DFT results

BaLa<sub>2</sub>In<sub>2</sub>S<sub>7</sub> (Pbam) by r2SCAN+D3 -> formation energy -1.86 eV per atom
Co4Nb2O9 (P-3c1) by HSE06 hybrid DFT -> computed band gap 3.40 eV
EuCdGeSe<sub>4</sub> (Ama2) by rev-vdW-DF2 (remark: in its own antiferromagnetic order) -> net magnetic moment 0.00 μB per atom
chalcopyrite MgSiP<sub>2</sub>, on the r2SCAN structure by an optimally tuned hybrid -> computed least direct gap 2.22 eV [experiment: band gap 2.03 eV (chalcopyrite, 298 K, pseudodirect, E perpendicular to c, photoconductivity)]
kesterite Cu<sub>2</sub>GeS<sub>4</sub>Zn by r2SCAN meta-GGA -> volume 18.5 Å³ per atom
hcp Re (P63/mmc) by BLYP -> longitudinal speed of sound 5.12 km/s, transverse speed of sound 2.73 km/s, Debye temperature 364 K [experiment: longitudinal speed of sound 5.36 km/s (298 K), transverse speed of sound 2930 m/s (hcp), Debye temperature 429 K (0 K)]
rock-salt AgF by PBE0 (remark: without LO-TO splitting) -> highest zone-center phonon frequency 161 cm⁻¹ [experiment: zone-centre TO phonon 5.1 THz (NaCl structure)]
kesterite Cu<sub>2</sub>ZnSnS<sub>4</sub> by rVV10 -> formation energy -0.50 eV per atom [experiment: formation enthalpy -467.6 kJ/mol]